Calculations on FrRhF4 (C2/c) with r2SCAN yield a mean Bader charge on francium atoms of 0.95 e, a mean Bader charge on rhodium atoms of 1.70 e and a mean Bader charge on fluorine atoms of -0.66 e.
Calculations on K2YIO6 (Fm-3m) with r²SCAN shifted to the HSE06 gap yield a long-wavelength refractive index of 1.81, an ε_∞ of 3.26, an index of refraction n for 589 nm light of 1.83, an Abbe number (ν_d) of 47, an optical absorption edge at 1 μm⁻¹ (direct transitions only) of 5.55 eV and a calculated blueshift of the absorption onset from the bandgap of 1.30 eV.
Calculations on Sc2PtAg (P4/mmm) with r2SCAN yield a volume-normalised absorption cross-section of a small spherical particle in water over 400–700 nm of 30 μm²/μm³ and a volume-normalised absorption cross-section of a small spherical particle in water over 700–1350 nm of 7.6 μm²/μm³.
With r2SCAN, we obtain for Sc6C2Bi3 (I4/mmm) an interband contribution to ε_2 at 0.5 eV of 30, an interband contribution to ε_2 at 0.75 eV of 19, an interband contribution to ε_2 at 1 eV of 10, an interband contribution to ε_2 at 1.25 eV of 10, an interband contribution to ε_2 at 1.5 eV of 8.3 and an interband contribution to ε_2 at 2 eV of 11.
With r²SCAN+U, we obtain for ZnMnSnO4 (P4122) a Bader volume averaged over Zn sites of 11.4 Å3, a Bader volume averaged over Mn sites of 9.6 Å3, a Bader volume averaged over Sn sites of 9.9 Å3 and a Bader volume averaged over O sites of 13.3 Å3.
With r²SCAN+U, we obtain for CuMg14CoO16 (Pmmm) an energy separation to the next valence band of the same spin of 0.65 eV.
With r2SCAN, we obtain for Ca2AgGe3 (Fmmm) a real part of the dielectric function at 633 nm of 16 and an optical dielectric constant (imaginary part, 633 nm) of 15.
Calculations on LiEu3SiO4Cl3 (Pmna) with r2SCAN yield a Bader volume averaged over Li sites of 3.7 Å3, a Bader volume averaged over Eu sites of 19.2 Å3, a Bader volume averaged over Si sites of 2.8 Å3, a Bader volume averaged over O sites of 16.2 Å3 and a Bader volume averaged over Cl sites of 30.9 Å3.
With r²SCAN+U, we obtain for Rb3CeY2O6 (C2/m) a 4p-projected electron count per Rb site in the occupied bands of 5.9, a band center ε_4p − E_VBM of occupied Rb states of -13.00 eV, a 5d-projected electron count per Ce site in the occupied bands of 1.2, a band center ε_5d − E_VBM of occupied Ce states of -4.55 eV, a 4f-projected electron count per Ce site in the occupied bands of 1.2 and a band center ε_4f − E_VBM of occupied Ce states of -0.44 eV.
With r2SCAN, we obtain for TbMnSi (P4/nmm) a principal EFG component V_zz at the Mn site of 0.13 ×10²¹ V/m², a manganese electric field gradient (EFG) asymmetry parameter of 0.00, an absolute value of the nuclear quadrupole coupling constant of manganese of 1.04 MHz, a maximum manganese nuclear quadrupole resonance (NQR) frequency of 0.311 MHz, a principal EFG component V_zz at the Si site of 0.56 ×10²¹ V/m² and a silicon electric field gradient (EFG) asymmetry parameter of 0.00.
Calculations on Eu2IrGa3 (P63/mmc) with r2SCAN yield a worst-axis ρ_0λ of 27.9 ×10⁻¹⁶ Ω m².
Calculations on δ2-molybdenum mononitride with r2SCAN yield a shear modulus μ of 236 GPa, a Young's modulus of 585 GPa, a lateral contraction ratio ν of 0.24, a crystallographic density D_x of 9.17 g cm⁻³, an incompressibility K of 369 GPa and an A_U of 0.17. Measurements on MoN (P63mc) find a shear modulus of 190 GPa (ultrasonic sound velocities) and a bulk modulus of 345 GPa (powder, synchrotron X-ray diffraction in a diamond anvil cell). Measurements on MoN (hexagonal) find a density of 9.18 g/cm³ (theoretical density).